Computed values

silver zinc indium telluride AgZn<sub>2</sub>InTe<sub>4</sub> (space group I-4, #82) by HSE06 hybrid DFT → total magnetic moment per atom 0.00 μ_B/atom
manganese iron gallium oxide MnFeGaO<sub>4</sub> (space group Imma, #74) by r2SCAN meta-GGA → formation energy per atom -1.92 eV atom⁻¹
calcium lutetium oxide CaLu<sub>2</sub>O<sub>4</sub> (space group Pnma, #62) by DFT (PBEsol) → volume per atom 12.9 A^3/atom [measured: volume = 13.29 Å³/atom (diffraction)]
zirconium silicide Zr<sub>5</sub>Si<sub>4</sub> (space group P4<sub>1</sub>2<sub>1</sub>2, #92), isolated Ta solute atom by r2SCAN meta-GGA → solution energy of Ta relative to its pure element -0.57 eV, solution energy of Ta at the solubility limit -0.08 eV, V(cell with one Ta solute) − V(pristine cell) -6.6 Å^3
Zn3WN4 (space group Pmn21) by r2SCAN meta-GGA → density 7.41 g cm⁻³, energy relative to the most stable decomposition products -187 meV atom⁻¹, cohesion energy 4.35 eV atom⁻¹
AgZn2O(BO3) (space group P1) by r2SCAN+rVV10 → total magnetic moment per atom 0.00 μ_B/atom
OSb<sub>2</sub>Se<sub>2</sub> (space group P4/nmm, #129) by HSE06 hybrid DFT (remark: without spin-orbit coupling) → calculated bandgap 0.15 eV
Sr2SnS4 (space group Ama2), (100) surface, slab: large by the study of adsorption in HSE06 (starting from r2SCAN+rVV10's structures) → adsorption energy E<sub>ads</sub> of H at the HSE06 level 0.91 eV